{"compound": "alpha-tungsten monoboride", "method": "r2SCAN meta-GGA", "cell volume per atom [Å³/atom]": 10.3, "experiment": "volume 10.27 Å³/atom (diffraction)"}